Calculated properties

1. bcc Ta, +3.38% shear deformation between [110] and [001]: EAM (force field) energy relative to the unstrained cell 5.657 meV/atom, shear stress 3.010 GPa
2. ordered W₀.₅Mo₀.₅S₂ (Cc, No. 9): optB88-vdW volume 18 Å³/atom
3. K₃Sb (P6₃/mmc, No. 194), biaxial ε_∥ = -1%, (0001) plane: DFT (PBEsol) lattice constant a 5.960 Å, lattice constant c 10.71 Å, density 2.408 g/cm³, mean distance to the nearest neighbour 3.500 Å, shortest distance from Sb to its first shell of neighbours 3.441 Å, longest distance from Sb to its first shell of neighbours 3.883 Å; vs experimental value: unstrained K3Sb (hexagonal, P63/mmc): density = 2.35 g/cm³ (calculated density); unstrained K3Sb (α, P63/mmc): a = 6.03, c = 10.69 Å
4. LiNbO3 (Pm-3m): GW (G₀W₀@LDA) calculated band gap 2.8 eV; vs experimental value: LiNbO3 (R3c): optical gap = 3.83 eV (optical absorption)
5. Ir2NiSi6 (I4/mmm): LAK density of states within about 0.2 eV of the Fermi level 0.254 states/eV per atom
6. MgZnSe2 (P3m1), +2.25% uniaxial strain along [11-20]: DFT (PBE) (remark: without LO-TO splitting) top optical phonon 281 cm-1
7. HfSi₈W₃ (Cmmm, No. 65): DFT (PBEsol) density 9.492 g/cm³, mean distance to the nearest neighbour 2.624 Å, lattice constant a 4.590 Å, lattice constant b 7.963 Å, lattice constant c 9.139 Å, mean distance from the Hf site to its 10 nearest neighbours 2.660 Å
8. MgZr (R-3m, No. 166): DFT (PBEsol) (remark: without LO-TO splitting) top optical phonon 232 cm-1
9. β-Si3N4 (P63/m): RPBE+D3 (remark: doubtful: it includes the strain energy of another functional's geometry) energy of formation -1.0 eV/atom; vs experimental value: formation enthalpy = -828 kJ/mol (powder, 298.15 K, fluorine combustion calorimetry)
10. S₄SnV, atomically thin sheet: DFT (PBE) mean distance to the nearest neighbour 2.425 Å, height between the outermost atoms 2.872 Å, lattice constant a 3.470 Å, lattice constant b 6.293 Å, mean distance from the Sn site to its 6 nearest neighbours 2.583 Å
11. ZrSi7C8 (P3m1): WC (remark: doubtful: it includes the strain energy of another functional's geometry) energy of formation -0.2 eV/atom
12. Ba₂HfO₆Pb (P4/mmm, No. 123), biaxial ε_∥ = +2%, (001) plane: PET-MAD-S 1.6+D3(BJ) (machine-learned potential) volume 16 Å³/atom
13. SSeSn, atomically thin sheet: GLLB-SC hole mass (harmonic mean over directions) 0.405 m_e
14. AlAsGaP (Pmm2, No. 25), -1.6% uniaxial strain parallel to [010]: GFN1-xTB (tight binding) volume 22 Å³/atom
15. monoclinic HfO₂ (P2₁/c, No. 14), biaxial ε_∥ = -1.5%, (001) plane: DFT (PBEsol) (remark: doubtful) hole mass (harmonic mean over directions) 2.866 m_e, energy relative to the unstrained cell 7.316 meV/atom
16. NiPTi₄ (P4/mcc, No. 124): PET-OMat-S (machine-learned potential) bulk modulus 142 GPa